| compound | symmetry | system | functional | remark | result | measured |
|---|---|---|---|---|---|---|
| hexagonal BaCo$_{2}$Ge | P6$_{3}$/mmc | at 3 GPa | r2SCAN | doubtful | orbital magnetic moment of the most magnetic element 0.054 μ_B | - |
| orthorhombic In$_{7}$AlSb$_{8}$ | Amm2 | - | PBEsol | - | calculated bandgap 0.00 eV | - |
| rhombohedral Hf$_{6}$NO | R$\bar{3}$ | - | HSE06 | - | DOS within ~0.2 eV of E$_{F}$ 0.298 states/eV per atom | - |
| tetragonal Sr$_{2}$Ca$_{2}$AsBiO | I4mm | biaxial ε$_{∥}$ = -1.5%, (110) plane | PBEsol | - | strong-absorption onset (α = 10 μm⁻¹) 1.927 eV; reflectance (589 nm) 36.59 %; index of refraction n for 589 nm light 3.862; index of refraction n for 193 nm light 1.217; extinction coefficient at 193 nm 1.774 | - |
| La2Ti2HfZrPt4 | C222 | - | HSEsol+SOC | - | DOS within ~0.2 eV of E$_{F}$ 0.611 states/eV per atom | - |
| AgInSe2 | P42/m | -0.5% uniaxial strain along [100] | r2SCAN | - | strain energy 0.045 meV atom⁻¹; applied uniaxial stress (σ > 0 for tension) -0.051 GPa | - |
| monoclinic Au$_{8}$Zn$_{2}$Al | C2/m | biaxial ε$_{∥}$ = -2%, (100) plane | HISS | - | DOS within ~0.4 eV of E$_{F}$ 0.216 states/eV per atom | - |
| monoclinic AlBiS | C2/m | with the lattice vectors of InBiS | r²SCAN+rVV10 | - | calculated minimum direct band gap 1.177 eV | - |
| cubic TaFe | Pm$\bar{3}$m | two-up, two-down spin sequence | WC | doubtful | energy relative to the FM-initialized state 63.81 meV per Fe atom | - |
| Fe5RhPt2 | I4/mmm | +2% biaxial strain in the (001) plane, other dimensions held | PBEsol | doubtful | strain energy 11.74 meV atom⁻¹ | - |
| FePdSb | P4/nmm | spins up-up-down-down | PBEsol | - | net spin moment 0.00 μ_B/atom | - |
| NbTe2 | Fmm2 | - | r²SCAN+D3(BJ) | - | DOS within ~0.2 eV of E$_{F}$ 0.924 states/eV per atom; Fermi-surface average of v$_{F}$ 2.603 10⁵ m/s | - |
| Fe7Ga | I4/mmm | - | PBEsol | - | net spin moment 1.92 μ_B/atom | - |
| tetragonal Au$_{6}$NiBi | P4/mmm | - | HSE06 | - | DOS within ~0.2 eV of E$_{F}$ 0.277 states/eV per atom; VRH shear modulus G 14.64 GPa; isotropic Young's modulus in the Voigt–Reuss–Hill (VRH) scheme 42.25 GPa; elastic modulus C$_{11}$ 137.9 GPa; elastic modulus C$_{12}$ 115.1 GPa; elastic modulus C$_{13}$ 115.5 GPa | - |
| monoclinic Nb$_{4}$Ni$_{3}$Rh$_{5}$ | Pm | - | SevenNet-0 (machine-learned potential) | - | average volume per atom 14.7 Å³/atom | - |
| tetragonal CsRbAg$_{2}$Br$_{6}$ | P4/mmm | P4/mmm chemical order, 33% hetero-pairs | r2SCAN | doubtful: the cells may differ in a second way, such as a distortion that only some of them made, so their differences needn't come from the stated change | DOS within ~0.4 eV of E$_{F}$ 0.273 states/eV per atom; energy relative to the I$\bar{4}$m2 ordering 0.508 meV atom⁻¹ | - |
| tetragonal InAl$_{4}$PSb$_{4}$ | I$\bar{4}$ | - | GW (G₀W₀@HSE06) | - | calculated minimum direct band gap 2.164 eV | - |
| rhombohedral LaAlO3 | R-3c | +2.4% shear strain between [1-100] and [11-20] | r²SCAN0 | - | calculated minimum direct band gap 6.330 eV | unstrained LaAlO3 (R-3c): band gap = 5.6 eV (single crystal, optical measurement) |
| tetragonal Ra$_{2}$SH$_{2}$ | I4/mmm | - | HSE06 | - | formation energy from the elements -1.05 eV per atom | - |
| trigonal Pb$_{5}$SnS$_{3}$Te$_{3}$ | P3m1 | under uniaxial strain of +2.4% in the [0001] direction | rev-vdW-DF2 | - | calculated minimum direct band gap 0.562 eV | - |
| InGaAl₂BSb₅ | Cm | - | HSE06 | - | a-axis length 22.33 Å; lattice constant b 4.246 Å; unit cell dimension c 6.056 Å; crystallographic density D$_{x}$ 5.152 g/cm³; mean nearest-neighbour (NN) spacing 2.531 Å; β angle of the conventional unit cell 105.6 ° | - |
| tetragonal CaSn$_{2}$Cd$_{3}$O$_{6}$ | P4mm | - | LDA | - | DOS within ~0.4 eV of E$_{F}$ 0.128 states/eV per atom | - |
| tetragonal CaRuO$_{4}$ | I4$_{1}$/amd | biaxial ε$_{∥}$ = -2%, (001) plane | HSE06 | - | calculated minimum direct band gap 2.523 eV; largest local magnetic moment (spin contribution) 0.790 μ_B | - |
| hexagonal Mn$_{4}$GaC$_{2}$As | P$\bar{6}$m2 | at 4.5 GPa | r2SCAN | doubtful: two programs disagree under PBEsol | extinction coefficient at 589 nm 3.008 | - |